DFT results

Compound, Symmetry, Theory, Volume [Å³ per atom], measured
Sb4SSeTe4, Cm, PET-MAD-S 1.6+D3(BJ) (machine-learned potential), 30.2, -
Hg2PbSnS4, Cmmm, SevenNet-0 (machine-learned potential), 23.8, -
B11 TiAg, -, PET-OMAD-S (machine-learned potential), 16.5, TiAg (P4/mmm): volume = 17.17 Å³/atom (diffraction)
GeSb2SeTe3, R3m, DFT (LDA), 28.5, -
SnGeSi, P3m1, DFT-r2SCAN, 25.7, -
YF3, Pm-3m, DFT-PBE, 21.0, YF3 (Pnma): volume = 11.95 Å³/atom (diffraction)
dolomite (CaMgC2O6), -, DFT (LDA), 10.4, "volume = 10.67 Å³/atom (297 K, diffraction)"
CsRb2Sn3I9, P-3m1, DFT-PBE, 49.2, -
MoSeTe, P63mc, rVV10, 23.8, -
Hf3WO8, P1, CHGNet 0.3.0 (machine-learned potential), 11.9, -
GaAl5Sb3As3, Pm, SevenNet-l3i5 (machine-learned potential), 27.1, -
Bi2Sb2STe2Se3, Pm, PBE+D3(BJ), 28.7, -